DFT results

r2SCAN with the gap of HSE06, with independent particles gives cubic BAs (space group F-43m) a highest principal refractive index at 1550 nm of 2.92.
r2SCAN meta-GGA gives Ga₂Rh₃Ca (space group P6/mmm) a bulk modulus of 141 GPa.
HSE06 hybrid DFT gives SiTe₂O₈ (space group P2/c) a volume of 12.9 Å³/atom.
r2SCAN meta-GGA gives Sn₄AlGaNa₂(101̄) surface (space group P2₁) a surface energy of 0.54 J/m2.
r2SCAN meta-GGA gives Hg₂TeF₅ (space group Cm) (wavelength: 633, thickness: 10) a redness a* of -1, a yellowness b* of 31, a chroma C* of 31, a share of sunlight that a flat surface absorbs of 59 %, a transmittance of daylight through a film 10 nm thick of 96 % and a width of the hyperbolic range of photon energy of 1.76 eV.
r2SCAN+rVV10, for the best-conducting or the mean polarisation predicts that Hf₄AlS₈ (space group F4̄3m) (remark: above a zero of ε1 at 0.30 eV that is too damped to count) has an energy of the lowest plasmon for the best-conducting or the mean polarisation of 20.34 eV.
r2SCAN meta-GGA predicts that Cu₂ZrHf (space group P4mm) has a volume of 17.0 Å³/atom.
DFT (PBEsol) gives Ga₂Tc₄Nb₃ (space group I4/mmm) a net moment of 0.00 μB/atom.
r2SCAN+U gives MoLiO₂ (space group R3̄m) a shear modulus of 36 GPa and a Young's modulus of 98 GPa.
a learned potential, Reuss's bound at 300 K, on a structure that the potential relaxed and DFT didn't gives BN (boron nitride) (space group P4₂/mnm) a Reuss bulk modulus at 300 K by a learned potential of 174.8 GPa. Measurements on BN (zincblende, F-43m) find a bulk modulus of 401 GPa (ceramic).
r2SCAN meta-GGA gives VScC₂ (space group P6₃/mmc) a highest vibration at Γ, without the longitudinal shift of 778 cm⁻¹.
r2SCAN meta-GGA predicts that HfBeO₃ (space group R3̄c) has a bulk modulus of 222 GPa.